Computed values

CoZr2Ge(001) surface (P21/m), t_film = 20.6 Å; PET-OMat-S (machine-learned potential); surface energy σ 1.51 J/m2
LuCuO3 (Pnma), F substituting for O (next to 2 Cu), 1 in 24; r2SCAN; net spin magnetization integrated over the cell 1 Bohr magnetons; largest local spin magnetic moment μ_spin 0.259 Bohr magnetons
In2GaAs2Sb (P-3m1); r2SCAN; DOS within ~0.2 eV of E_F 0.435 states/eV per atom; polycrystalline shear modulus in the Voigt-Reuss-Hill approximation 28.19 GPa; VRH Young's modulus 74.07 GPa; C11 100.7 GPa; C12 49.95 GPa; C13 48.86 GPa
Zr3S5Te, free-standing 2D crystal; TASK; electron affinity 4.76 eV
LaCrCl2F4 (I4/mmm); HSE06; ΔE_f -3.09 eV atom⁻¹
RbLiSnBr3Cl3 (P1); r2SCAN; energy relative to the composition-weighted average of RbLiSnCl6 and RbLiSnBr6 in their P312 forms -0.544 meV atom⁻¹
TiZrBa2O6 (P4mm), neutral native Zr interstitial, 30-atom host supercell; PBEsol+U (remark: doubtful: the moment doesn't fit the electron count, so bands are partly filled on this k-mesh); calculated largest gap near E_F 1.735 eV; calculated HOMO-LUMO gap 0.000 eV; vs measured: undoped TiZrBa2O6 (alloy, Pm-3m): band gap = 3.3 eV (diffuse reflectance)
PdTiSi(10-10) surface (P-62m), t_film = 14.7 Å; r2SCAN; work function Φ 4.43 eV
Ta3Si5C8 (Pm), Sb substituting for Si (site 4 of 5), 1 in 10; PBEsol; ΔE_sub 2.04 eV
Y3Ge2Si2(001) surface (C2/m), t_film = 13.4 Å; r2SCAN; surface energy σ 1.01 J/m2
Mo5Nb6Ge (Immm); HSE06 (remark: doubtful: it includes the strain energy of another functional's geometry); ΔE_f -0.20 eV atom⁻¹
HgTl2Br4(001) surface (C2/m), t_film = 7.7 Å; r2SCAN; E_vac − E_VBM 6.00 eV
Ga6AuLa (P4/mmm); HSE06; calculated band gap E_g 0.00 eV
Ag (Fm-3m), (311) surface, 12.2 Å film; HISS (remark: doubtful: it includes the strain energy of another functional's geometry); surface energy σ 0.90 J/m2; vs measured: Ag (Fm-3m): mean surface energy = 1.14 J/m²
Zn3BeS4 (P-43m), Ga at the Zn position, site fraction 1/12; HSE06; calculated largest gap near E_F 2.595 eV; calculated HOMO-LUMO gap 0.556 eV; net spin magnetization integrated over the cell 1 Bohr magnetons; largest local spin magnetic moment μ_spin 0.279 Bohr magnetons
Ni8Cu2Au (C2/m); PET-OMat-S (machine-learned potential); polycrystalline shear modulus in the Voigt-Reuss-Hill approximation 68.26 GPa; VRH Young's modulus 182.2 GPa; maximum zone-centre vibrational frequency of the computational cell 264.9 cm⁻¹; energy relative to the composition-weighted average of Ni8Cu3 and Ni8Au3 in their C2/m forms -0.294 meV atom⁻¹; ν (Hill average) 0.335; polycrystalline P-wave velocity 5.159 km s⁻¹
CdPbS2 (P1), Al at the Cd position (site 3 of 3), site fraction 1/6; PBEsol; a-axis lattice constant 3.928 Å; b lattice parameter 6.894 Å; lattice parameter c 10.63 Å; ⟨d⟩ from the doped site to its 6 NNs 2.492 Å; atomic volume change ΔΩ/Ω_0 -1.407 %
In2Y2SeS5 (Cm); optB88-vdW; m_h* (harmonic average over directions) 0.699 m₀
ZnBaP(100) surface (C2/m), t_film = 11.4 Å; BEEF-vdW; electron affinity 3.15 eV
Zn4Pd2Pt3(11-20) surface (P-3m1), t_film = 4.3 Å; PBEsol; work function Φ 4.96 eV
CaAu2GaGe (P4/nmm); WC; DOS within ~0.2 eV of E_F 0.395 states/eV per atom
B-Nb2O5 (C2/c), Pt at the Nb position, site fraction 1/8; TASK; net spin magnetization integrated over the cell 1 Bohr magnetons; largest local spin magnetic moment μ_spin 0.601 Bohr magnetons
Ca3Mg3Ni4O12 (Cmmm); PBEsol; cell volume per atom 10.8 Å³/atom
CdPb3S4 (Imm2), neutral S vacancy (next to 2 Cd and 3 Pb), 24-atom supercell, elemental reference states; r2SCAN+rVV10; E_f 2.65 eV